We ran PBE+D3(BJ) on bismuth phosphide in No. 160 and found that its cell volume per atom is 24.7 Å3/atom.
We ran GGA-PBEsol on Ta₃SnS₆ in No. 193 (+2% biaxial strain in the (11-20) plane) and found that its cell volume per atom is 21.3 Å3/atom.
When B2 PdIn (-2% uniaxial strain along [110]) is calculated with GGA-PBEsol, the cell volume per atom is 17.0 Å3/atom.
We ran GGA-PBEsol on Sn2GeSi in P-4m2 (+1% uniaxial strain along [110]) and found that its cell volume per atom is 27.8 Å3/atom.
We ran PBE+D3(BJ) on PtSSe in No. 11 and found that its cell volume per atom is 18.6 Å3/atom.
When MoCo in No. 166 is calculated with PET-OMat-S (machine-learned potential) (remark: not the ground state), the cell volume per atom is 13.3 Å3/atom.
As measured, Ba2YNbO6 (Fm-3m) has a volume of 14.99 Å³/atom (diffraction). We ran GGA-PBE on Ba2YNbO6 in Fm-3m and found that its cell volume per atom is 15.5 Å3/atom.
We ran GGA-PBE on BeCd₂HgTe₄ in No. 6 and found that its cell volume per atom is 32.5 Å3/atom.
As measured, SiO2 (P3121) has a volume of 12.58 Å³/atom (298 K, diffraction). We ran non-SCC DFTB (tight binding) on low quartz (silica) and found that its cell volume per atom is 12.3 Å3/atom.
We ran GGA-PBEsol on Ti2ZrMoC4 in C2/m (+0.75% biaxial strain in the (001) plane) and found that its cell volume per atom is 10.7 Å3/atom.
In the lab, Li2O (Fm-3m) shows a volume of 8.19 Å³/atom (diffraction). When α-lithium oxide is calculated with GGA-PBEsol, the cell volume per atom is 8.0 Å3/atom.
When gallium antimonide is calculated with GGA-PBE, the cell volume per atom is 30.0 Å3/atom.